Calculations on CsCl-type AuLu with PET-OMAD-S (machine-learned potential) yield a shear modulus (Hill average) of 34.34 GPa, a Young's modulus (Hill average) of 92.06 GPa, an elastic constant C11 of 138.5 GPa, an elastic constant C12 of 75.14 GPa, an elastic constant C44 of 36.23 GPa and a Poisson's ratio (Hill average) of 0.341.
With r2SCAN, we obtain for RuNiGe2 in P4/mmm, #123 a volume of 13.1 Å³ per atom.
Calculations on nickeline (NiAs) (at 2 GPa) with WC yield a density of states within about 0.2 eV of the Fermi level of 0.545 states/eV per atom and a mean Fermi velocity of 5.864 10⁵ m/s.
With r²SCAN+D3(BJ), we obtain for NaCl-type CaTe a volume of 31.9 Å³ per atom. In experiments on it, the volume is 31.93 Å³/atom (diffraction).
Calculations on Ni3Cu3Sn2 in P-6m2, #187 with PBE yield a density of states within about 0.2 eV of the Fermi level of 0.601 states/eV per atom.
Calculations on Li2Sn in P63/mmc with PBEsol (remark: without LO-TO splitting) yield a highest zone-center phonon frequency of 362 cm⁻¹.
With PET-OMat-S (machine-learned potential), we obtain for V3CdN in Pm-3m, #221 a formation energy of -0.40 eV per atom.
Calculations on TaVCN in P3m1 (on the lattice of TaNbCN) with LDA yield a net magnetic moment of 0.00 μB per atom.
With PET-OMAD-S (machine-learned potential), we obtain for ordered Sc0.25Al0.75N in Pm-3m, #221 a transverse speed of sound in a polycrystal of 6.910 km/s and an elastic Debye temperature of 1083 K.
With LDA, we obtain for AuCu3-type YIn3 (-3% biaxial strain in the (001) plane) (remark: doubtful) a mean Fermi velocity of 6.829 10⁵ m/s.
With r2SCAN, we obtain for Ru3Ag in P4/mmm, #123 a resistivity times mean free path, ρλ (mean over directions) of 5.124 10⁻¹⁶ Ω m², a resistivity times mean free path, ρλ (in the basal plane) of 4.149 10⁻¹⁶ Ω m², a resistivity times mean free path, ρλ (along c) of 9.669 10⁻¹⁶ Ω m², a Poisson's ratio (Hill average) of 0.300, a longitudinal speed of sound in a polycrystal of 5.622 km/s and a transverse speed of sound in a polycrystal of 3.004 km/s.
With r2SCAN, we obtain for chalcopyrite-type LiPN2 a hole mass (harmonic mean over directions) of 1.220 m_e.
With LDA, we obtain for NaSrSb in P-62m (on the lattice of NaSrAs) a computed smallest direct gap of 0.801 eV.
Calculations on ordered Sc0.5In0.5N in P3m1, #156 (+3.6% biaxial strain in the (0001) plane) with PBEsol yield a volume of 13.6 Å³ per atom.
With r2SCAN, we obtain for WVN2 in P-6m2, #187 a lowest optical phonon at the zone centre (negative if imaginary) of 210.2 cm⁻¹, a resistivity from phonons at 300 K (in the basal plane) of 17.97 μΩ cm, a resistivity from phonons at 300 K (along c) of 14.31 μΩ cm, an electron-phonon coupling constant λ of 0.529 and an electrons' mean free path at 300 K of 5.436 nm.
With PBEsol, we obtain for AuAg2Pd in P-6m2, #187 a volume of 16.2 Å³ per atom.
With PBEsol, we obtain for TiTaNb2 in P4mm, #99 (on the lattice of TiTaMo2) a resistivity times mean free path, ρλ (in the basal plane) of 4.087 10⁻¹⁶ Ω m² and a resistivity times mean free path, ρλ (along c) of 5.466 10⁻¹⁶ Ω m².
Calculations on Li8TeO3 in Pm-3m with PET-MAD-S 1.6 (machine-learned potential) (remark: doubtful: the cell is unstable against strain in DFT) yield a shear modulus (Hill average) of 16.89 GPa, a Young's modulus (Hill average) of 45.89 GPa, a Poisson's ratio (Hill average) of 0.358, a longitudinal speed of sound in a polycrystal of 5.240 km/s, a transverse speed of sound in a polycrystal of 2.463 km/s and an elastic Debye temperature of 365.8 K.
With r2SCAN, we obtain for hexagonal La2O2S in P-3m1, #164 a mean electron effective mass of 0.97 electron masses.
With r2SCAN, we obtain for CaC2-type BaO2 (at 10 GPa) a computed smallest direct gap of 2.593 eV.
Calculations on ordered PbTe0.25Se0.75 in Pm-3m, #221 with LDA yield a volume of 29.5 Å³ per atom.
Calculations on wurtzite ZnTe (at 6 GPa) with PBEsol (remark: without LO-TO splitting) yield a highest zone-center phonon frequency of 214 cm⁻¹. As measured, ZnTe (zinc blende, F-43m) at ambient pressure has a highest zone-centre phonon of 177 cm⁻¹ (single crystal, 300 K, off-resonance Raman).
Calculations on hcp Zn (at 15 GPa) with PBEsol yield a volume of 12.5 Å³ per atom. Measurements on Zn (P63/mmc) at ambient pressure find a volume of 15.21 Å³/atom (diffraction).
With PBE, we obtain for C40 NbSi2 in P6_422, #181 a density of states within about 0.2 eV of the Fermi level of 0.395 states/eV per atom.